Computed values

With r2SCAN meta-GGA, we obtain for Sr<sub>2</sub>Pb in Fm-3m a calculated direct gap E<sub>g</sub>^dir of 0.72 eV.

With r2SCANh, we obtain for TiGeWO<sub>6</sub> in Cc a calculated direct gap E<sub>g</sub>^dir of 1.85 eV and a crystallographic density D<sub>x</sub> of 5.94 g/cm^3.

Calculations on La<sub>2</sub>Si<sub>2</sub>O<sub>7</sub> in C2/m with HSE06 hybrid DFT yield a calculated direct gap E<sub>g</sub>^dir of 6.30 eV and a calculated fundamental gap including spin–orbit effects of 6.22 eV.

With HSE06+D3, we obtain for Sr<sub>2</sub>CaH<sub>6</sub> in P-3m1 a calculated direct gap E<sub>g</sub>^dir of 3.77 eV, a calculated fundamental gap including spin–orbit effects of 1.42 eV, a crystallographic density D<sub>x</sub> of 2.75 g/cm^3 and a signed distance to the hull of all other phases (positive above) of 54 meV atom⁻¹.

Calculations on Ba<sub>2</sub>Te<sub>7</sub>O<sub>16</sub> in Cm with HSE06 hybrid DFT yield a calculated direct gap E<sub>g</sub>^dir of 4.20 eV and a calculated fundamental gap including spin–orbit effects of 4.08 eV.

With HSE06 hybrid DFT, we obtain for ordered Cs<sub>0.75</sub>Rb<sub>1.25</sub>SHI in R3m a calculated direct gap E<sub>g</sub>^dir of 4.57 eV and a calculated fundamental gap including spin–orbit effects of 4.42 eV.

Calculations on PNS in P2<sub>1</sub>2<sub>1</sub>2<sub>1</sub> with HSE06 hybrid DFT yield a calculated direct gap E<sub>g</sub>^dir of 4.20 eV.

In experiments on Ga2S3 (Cc), the band gap is 3.2 eV. In experiments on Ga2S3 (monoclinic, Cc), the band gap is 3.05 eV (single crystal, 300 K, thermoreflectance). With HSE06 hybrid DFT, we obtain for Ga<sub>2</sub>S<sub>3</sub> in R-3m a calculated direct gap E<sub>g</sub>^dir of 1.36 eV and a calculated fundamental gap including spin–orbit effects of 0.87 eV.

Calculations on Si13As9 in P2/m with r2SCAN meta-GGA yield a calculated direct gap E<sub>g</sub>^dir of 0.71 eV.

Calculations on SrPbLa2Ni2Ru2O12 in P1 with HSE06 hybrid DFT yield a calculated direct gap E<sub>g</sub>^dir of 2.26 eV.

Calculations on BiAsSe<sub>2</sub>S in R3m with HSE06 hybrid DFT yield a calculated direct gap E<sub>g</sub>^dir of 0.57 eV.

Calculations on Al<sub>4</sub>Si<sub>3</sub>O<sub>12</sub> in C2/m with HSE06 hybrid DFT yield a calculated direct gap E<sub>g</sub>^dir of 6.58 eV.